In the lab, ZnGeP2 (I-42d) shows a volume of 20.05 Å³/atom (diffraction). We ran PET-MAD-S 1.6 (machine-learned potential) on chalcopyrite ZnGeP₂ and found that its volume is 20 Å³ per atom.
We ran MACE-MPA-0 (machine-learned potential) on monoclinic FePdB (space group Cm) and found that its volume is 11 Å³ per atom.
As measured, unstrained SiO2 (Fd-3m) has a volume of 15.04 Å³/atom (diffraction). When SiO2 (space group Fd-3m) (+1.2% uniaxial strain along [001]) is calculated with PET-OMat-S (machine-learned potential), the volume is 17 Å³ per atom.
When orthorhombic LiPdVO₄ (space group Imma) is calculated with PBE+U, the volume is 14 Å³ per atom.
When tetragonal YGaN₂ (space group P4/mmm) is calculated with MACE-MPA-0 (machine-learned potential), the volume is 13 Å³ per atom.
We ran PET-OMat-S+D3(BJ) (machine-learned potential) on monoclinic ordered Si₀.₅Ge₂.₅N₄ (space group Cc) and found that its volume is 12 Å³ per atom.
When monoclinic ordered PbSe₀.₇₅Te₀.₂₅ (space group C2/m) ((100)-plane biaxial strain: -0.75%) is calculated with PET-MAD-S 1.6 (machine-learned potential), the volume is 31 Å³ per atom.
When Ti2NBr (space group P-6m2) (+1% biaxial strain in the (0001) plane) is calculated with GGA-PBEsol, the volume is 13 Å³ per atom.
We ran PET-MAD-S 1.6 (machine-learned potential) on orthorhombic K₂SrCdSb₂ (space group Pmc2₁) and found that its volume is 34 Å³ per atom.
We ran PET-OMAD-S (machine-learned potential) on monoclinic MgZnSi₂N₄ (space group P2₁) ((001)-plane biaxial strain: +1.5%) and found that its volume is 11 Å³ per atom.
In experiments on unstrained Se (P3221), the volume is 27.10 Å³/atom (diffraction). When trigonal Se (space group P3₁21) (uniaxially strained by -1% along [112̄0]) is calculated with r2SCAN+D3(BJ) (remark: doubtful: it relaxed to a cell whose proportions differ from the given one's by over 8%), the volume is 27 Å³ per atom.
We ran GFN1-xTB (tight binding) on NiAs-type AlP (space group P63/mmc) and found that its volume is 18 Å³ per atom.